Calculated properties

GGA-PBEsol run on Sc3Ru2Ni (Cmmm, No. 65) finished: longitudinal speed of sound in a polycrystal = 5.730 km/s, transverse speed of sound in a polycrystal = 3.022 km/s, elastic Debye temperature = 402.2 K
r²SCAN run on YRhZn (Cmcm, No. 63) finished: formation energy = -0.75 eV/atom
GGA-PBEsol run on In2Ga4AlP7 (Imm2, No. 44) (remark: doubtful) finished: static dielectric constant = 12.8
GGA-PBEsol run on SnS2 (R-3m, No. 166) finished: computed smallest direct gap = 1.614 eV [experimental value: SnS2 (P-3m1): smallest direct gap = 2.88 eV (optical measurement)]
GGA-PBEsol run on Cu4SnPbTe6 (Cm) finished: volume = 28.4 Å³/atom
HSE12s run on WC-type MoN finished: volume = 9.8 Å³/atom [experimental value: MoN (P63mc): volume = 10.01 Å³/atom (diffraction)]
vdW-DF2 run on CoTeI (Pmmn, No. 59), under 1 GPa pressure finished: density of states within about 0.2 eV of the Fermi level = 0.600 states/eV per atom
LDA run on RhNi2Al3 (P4/mmm, No. 123) finished: volume = 12.0 Å³/atom
r²SCAN run on Sn2CN4 (Aea2) finished: volume = 19.0 Å³/atom
M05-2X run on NaAuBaTeSe (P2) finished: computed band gap = 4.98 eV
WC run on FeB-type HfSi finished: density of states within about 0.4 eV of the Fermi level = 0.267 states/eV per atom
r²SCAN run on MgCu2Sn2 (C2/m) finished: volume = 20.1 Å³/atom
r²SCAN+D4 run on KAgF6 (R-3m) finished: hole mass (harmonic mean over directions) = 3.942 m_e
HSE run on V4Mo (R-3m), at 4 GPa (remark: doubtful: the k-mesh, or the interpolation on it, may be too coarse) finished: lowest optical phonon at the zone centre (negative if imaginary) = 205.4 cm⁻¹
GGA-PBEsol run on Ni3Cu (P4/mmm, No. 123) finished: magnetic moment = 0.40 μB/atom
HSE run on Ag2GaBSe4 (I-4, No. 82) finished: highest zone-centre vibration of the computed cell = 562.0 cm⁻¹
optPBE-vdW run on GaAl2BN4 (Pm, No. 6) finished: lowest optical phonon at the zone centre (negative if imaginary) = 161.4 cm⁻¹
LDA run on Sn2Se3 (R-3m) finished: formation energy = -0.36 eV/atom
rVV10 run on SeTe2 (P1, No. 1), under biaxial strain of -0.5% in the (001) plane (remark: without LO-TO splitting) finished: highest zone-center phonon = 156 cm-1
r²SCAN run on Ga2B2N3Sb (R3m) (remark: without LO-TO splitting) finished: highest zone-center phonon = 1088 cm-1
HISS run on Cu3AsSe4 (I-42m, No. 121), uniaxial [001] strain of +1.6% (remark: doubtful) finished: computed band gap = 0.94 eV [experimental value: unstrained Cu3AsSe4 (I-42m): band gap = 0.88 eV (298 K)]
MACE-MPA-0 (machine-learned potential) run on LuAuO2 (P63/mmc, No. 194) finished: bulk modulus = 132 GPa
r²SCAN+rVV10 run on NbAl2 (Pmmn, No. 59) finished: density of states within about 0.2 eV of the Fermi level = 0.542 states/eV per atom
rVV10 run on Bi4Se4ICl3 (Cm, No. 8) finished: electron effective mass = 0.33 m_e
PET-OMat-S (machine-learned potential) run on BeGeN2 (I-42d), +0.8% biaxial strain in the (001) plane finished: volume = 9.5 Å³/atom
rev-vdW-DF2 run on ScHfIr2 (Cmmm, No. 65) finished: formation energy = -0.99 eV/atom
r²SCAN run on AgCuNi2O4 (P-6m2) (remark: without LO-TO splitting) finished: highest zone-center phonon = 680 cm-1
r²SCAN run on ScZrIr2 (P4/mmm, No. 123) finished: density of states within about 0.2 eV of the Fermi level = 0.506 states/eV per atom, mean Fermi velocity = 4.819 10⁵ m/s, Drude plasma energy (mean over directions) = 5.308 eV, Drude plasma energy (in the basal plane) = 3.963 eV, Drude plasma energy (along c) = 7.288 eV, resistivity times mean free path, ρλ (mean over directions) = 11.81 10⁻¹⁶ Ω m²
Hartree-Fock+SOC run on BeCd3Te2Se2 (Cmm2) finished: computed band gap = 6.84 eV
optB88-vdW run on Pd2Cd3 (P-3m1, No. 164) finished: lowest optical phonon at the zone centre (negative if imaginary) = 83.34 cm⁻¹
r²SCAN+D3(BJ) run on beta-V2O5 finished: mean distance from V to its nearest neighbour = 1.592 Å
GGA-PBEsol run on Ba2SrRuO6 (I4/m), -0.5% biaxial strain in the (001) plane (remark: not the ground state) finished: density of states within about 0.2 eV of the Fermi level = 0.531 states/eV per atom, spin polarisation near the Fermi level = 89.61 %, largest spin moment on one atom = 1.049 μB, energy relative to the unstrained cell = 0.394 meV/atom, mean in-plane stress, positive in tension = -0.969 GPa